DFT results

crystal	symmetry	experiment	theory	remark	bulk modulus [GPa]
HfSi4C5	I-4m2	-	GFN1-xTB (tight binding)	doubtful: the cell is unstable against strain in DFT	174
alpha-AlAsO4	-	bulk modulus = 36 GPa (low-quartz type, single crystal, single-crystal X-ray diffraction in diamond-anvil cell)	PBEsol	-	30
TaN	P63mc	TaN (phase not stated): bulk modulus = 288 GPa	PET-OMat-S (machine-learned potential)	-	237
Sr2RuPbO6	P4/mmm	-	MACE-MPA-0 (machine-learned potential)	-	120